DFT results

| formula | symmetry | case | method | remark | result | expt. |
|---|---|---|---|---|---|---|
| clean (-111)-oriented slab of monoclinic HfO2 | - | etch step *HfCl + HCl(g) → *HfCl-Cl + H (on 1 O) (HCl splitting its H-Cl bond; once the site has reacted with 1 HCl), 1.31 nm² cell | rev-vdW-DF2//r2SCAN+rVV10 | not checked against measurements; a higher saddle may lie on the way; a lower path may exist; the saddle covers only a later part of the step | Ea from the initial state of the path 0.44 eV; ΔETS (relative to the separated reactants) -0.53 eV | - |
| oxidation of the Ga–As bond in the GaAs cluster model Ga(OH)2(H2O)-AsH2 by H2O2 in aqueous solution | - | 3 further explicit waters, etchant at 1 mol/L, multistep oxidation | DLPNO-CCSD(T)/CBS//B3LYP-D4 plus ωB97M-V/SMD solvation | this method missed its lab check; the change with temperature is unreliable; B3LYP-D4 and ωB97M-V disagree, so the saddle may be misplaced; the metal has fewer neighbors than in many solids, so may react far more easily than its film; the metal may hold too few waters; ωB97M-V's barriers on metals are below measured ones | log10 of the per-bond transition state theory rate in s⁻¹ at 80 °C in 1 M etchant -3.1 | - |
| a-InGaZnO (In:Ga:Zn = 4:1:1) | - | O atom (bonded to 4 In; 2.81 Å from the defect) at interstitial H (charge -1; as a hydroxyl; nearest metals In at 2.4 Å, In at 2.4 Å, In at 2.5 Å, In at 2.9 Å and Ga at 3.0 Å) | LAK on r2SCAN geometries | such values missed their lab check; a learned potential made the glass; metals trap two of the electrons, and in HSE06 such forms are almost never as stable as charge +1; includes a lasting rearrangement of the glass | C_Q (e²qQ/h) of ¹⁷O -2.20 MHz | - |
| TS geometry for migration of atomic nitrogen into Rh(111) | - | 1.8 N atoms/nm², between its most stable site on the surface and that up to 2.15 Å deep | rev-vdW-DF2 | - | signed vertical distance of N above the clean slab's top atoms -0.05 Å; nearest N–Rh separation 1.84 Å; QTAIM charge of N -0.77 e | - |
| titanium silicide (TiSi2) | Cmcm, orthorhombic | Pt_Si, the 4c Si site whose nearest neighbor is Si at 2.38 Å | GGA-PBEsol | not checked against measurements | relative formation energy of Pt (most stable site = 0) under extreme Ti-rich conditions, at which a native defect forms at no energy cost 0.80 eV; relative formation energy of Pt (most stable site = 0) under extreme Si-rich conditions, at which a native defect forms at no energy cost 0.80 eV; relative formation energy of Pt (most stable site = 0) at chemical potentials midway between the two limits 0.80 eV | - |
| ZnInGaO4 | R3m | W on Ga's site, ordered model, charge +3, no free-carrier scattering, 1e20 defects/cm³, averaged over directions | r2SCAN + T-matrix and Boltzmann transport | this method missed its lab check on dopants that give free carriers; the defect's scattering is probably a little low; the real, disordered material conducts heat much less well | LTC at 300 K with the defect modelled solely by changes in interatomic force constants 19.8 W m-1 K-1 | - |
| α-cristobalite SiO2(101) with 4.9 single silanols per nm² | - | band of the Si-O stretch of O bonded to Ru and Si (one mode per cell) at the reacting site after the step O-H* + Ru(EtCp)(dmpd) → O-Ru(EtCp)* + Hdmpd (dmpd = 2,4-dimethylpentadienyl), 1.6 nm² cell | rev-vdW-DF2 | the product may have lower forms | average bond length for the stretching mode 1.605 Å | - |
| monoclinic ZrO2 | - | Zn_Zr, charge -2, atom: Zr with 7 O at 1.98 to 2.31 Å, 3.8 Å from the defect | PBEsol ΔSCF on r2SCAN geometries | such values missed their lab check, which had only other elements | ΔEB(Zr 3d) relative to the perfect crystal -0.49 eV | - |
| isolated Mo adatom on Ru(0001) under 1.5% biaxial tensile strain | - | - | GGA-PBEsol | not checked against measurements | minimum activation energy for surface diffusion by hopping 0.580 eV | - |
| β-phase Si3N4(0001) with mixed surface termination, 6.0 NH2 plus 6.0 NH per nm² | - | etch step (*N)2(*NH)Si(NH2) + H2O(g) → (*N)2(*NH)Si(OH) + NH3(g) (H2O replacing NH2), 1.50 nm² cell | transition-state theory on r2SCAN+rVV10 | this method missed its lab check on barriers | log10 of the reaction rate per free site (s⁻¹) from the gas at 1 Torr and 25 °C -18.5; log10 of the reaction rate per free site (s⁻¹) from the gas at 1 Torr and 250 °C -9.8; log10 of the reaction rate per free site (s⁻¹) from the gas at 1 Torr and 600 °C -5.2; log10 of the first-order rate constant in s⁻¹ for reaction of the adsorbed reactant at 25 °C -14.9; log10 of the first-order rate constant in s⁻¹ for reaction of the adsorbed reactant at 250 °C -3.5; log10 of the first-order rate constant in s⁻¹ for reaction of the adsorbed reactant at 600 °C 2.5 | - |
| the aqueous oxidation of the Ge-Si bond of GeH(OH)2-SiH3 (a cluster model of SiGe) by H2O2 | - | 3 further explicit waters, etchant at 1 mol/L, multistep oxidation | ωB97M-V/SMD//B3LYP-D4 | this method missed its lab check | ΔE_elec of the reactant complex vs. separated reactants -44.7 kJ/mol; electronic energy of TS1 (Si–O bond formation and 2 H transfers) relative to the separated reactants 20.0 kJ/mol; electronic energy of the first intermediate relative to the separated reactants (with the bond whole) 13.3 kJ/mol; E_elec(TS2, Ge–Si breaking and H transfer) − E_elec(separated reactants) 29.6 kJ/mol; electronic energy of the second intermediate relative to the separated reactants (with the bond broken and nothing in its place) -35.2 kJ/mol; electronic energy of the third intermediate relative to the separated reactants (with the bond broken and nothing in its place) -33.1 kJ/mol | - |
| 4H-SiC | - | S_Si, on the quasi-cubic site of Si, net spin 0 μB at charge +2 and 1 μB at charge +1 | HSE | the same atoms are lower as another defect; such energies were too low in their lab check | vertical photoionisation energy for electron release from charge state +1 2.34 eV; classical (Franck-Condon) emission energy for radiative hole capture at charge +1 0.80 eV | - |
| ordered Hf0.5Zr0.5O2 | P-1, triclinic | W_Zr, an ordered alloy | r²SCAN | this charge state isn't settled | QTAIM charge of the W atom with the defect in the -2 charge state 1.85 e | - |
| the reaction SiClN(CH3)2* → N(CH3)2* + SiCl* on Si-terminated TiSi(210) (axes b < c < a) | - | - | rev-vdW-DF2 | not checked against measurements | reaction energy with each species adsorbed separately 0.52 eV | - |
| adlayer of MoCp on Mo(321) | - | 1.11 nm² cell | rev-vdW-DF2 | - | work function Φ at 0.9 nm⁻² 4.13 eV; mean net charge per adsorbate from Bader analysis, coverage 0.9 per nm² -0.04 e; work function Φ at 1.8 nm⁻² 3.79 eV; mean net charge per adsorbate from Bader analysis, coverage 1.8 per nm² -0.16 e; work function Φ at 2.7 nm⁻² 3.71 eV; mean net charge per adsorbate from Bader analysis, coverage 2.7 per nm² -0.18 e | - |
| ruthenium silicide (RuSi) | Pm-3m, cubic | - | r²SCAN | not checked against measurements | ballistic conductance per cross-sectional area of the bulk crystal for [010] transport at 300 K 0.433 ×10¹⁵ S/m² | - |
| La-Mg-Cu compound La2MgCu2 | P4/mbm, tetragonal | r2SCAN structure | r2SCAN + Boltzmann transport with a constant relaxation time | this method missed its lab check on Hall coefficients for a constant mean free path | ordinary RH at 295 K (H ∥ a, low-field limit, negative if electron-like) -4.28 ×10⁻¹⁰ m³/C; ordinary Hall coefficient R0 in the low-field limit (T = 295 K, H ∥ c, negative for electrons) -3.10 ×10⁻¹⁰ m³/C; ordinary RH at 295 K (low-field limit, directional average, negative if electron-like) -3.89 ×10⁻¹⁰ m³/C | - |
| Al | Fm-3m, cubic | (111) cleavage through a layer of substitutional Bi on Al sites, 3.63 Bi per nm² or 1 per 4 primitive cells of the plane, neutral cell, cut between atomic planes 2.30 Å apart | r2SCAN+rVV10 on r2SCAN geometries | not checked against measurements; the guests' form in the crystal is probably only metastable | relaxed W_sep (total for the two surfaces) 0.853 J/m^2 | - |
| scandium-doped In2O3 (Ia-3) with [Sc_In] = 1.9×10²¹ cm⁻³ (6.25% of that sublattice) | - | periodic array of neutral dopants, site beside 6 O, at the undoped r2SCAN lattice, site symmetry 2, no spin-orbit coupling | r²SCAN | not checked against measurements; another form is close in energy, and other methods may prefer it | host-band free-carrier density normalised to the dopant density 0.00 | - |
| diamond cubic Si | Fd-3m, cubic | As_Si–Zn_Si complex, charge 0, spin 1/2, about Cs symmetry, nucleus: Si with 4 Si at 2.35 to 2.36 Å, 3.81 Å from the atom with the most spin, mean of 2 alike, the higher in isotropic coupling's size of 2 such | r2SCAN on HSE06 geometries | - | local spin population from Voronoi analysis 0.017 electrons | - |
| the gas-phase dissociative ionization e⁻ + Co(CO)2(NO)(PH3) → Co(CO)2(PH3) + NO⁺ + 2 e⁻ | - | - | PBE0-D3(BJ)//ωB97X-D3(BJ) | not checked against measurements | thermochemical reaction threshold ΔE(0 K) 11.53 eV | - |
| gas-phase reaction SiMe4 + H2S → SiMe3(SH) + CH4 | - | - | PBE0-D3(BJ) | not checked against measurements; the barrier from the reactants' complex may be much higher | apparent enthalpy barrier of the single step at 298 K, relative to infinitely separated reactants 198.8 kJ/mol; single-step activation entropy from isolated reactants at T = 298 K, p = 1 bar -137 J/(mol K) | - |
| orthorhombic Mo2C | - | axes a < c < b | r²SCAN | - | cell parameter a 4.723 Å; unit-cell parameter b 6.052 Å; c lattice constant 5.210 Å | a = 4.737, b = 6.032, c = 5.202 Å (powder XRD, on the paper's own axes) |
| gas-phase dissociation HfH(NMe2)⁺ → Hf(NMe2)⁺ + H | - | - | ωB97M-V//ωB97X-D3(BJ) | not checked against measurements | fragmentation energy at 0 K 2.45 eV | - |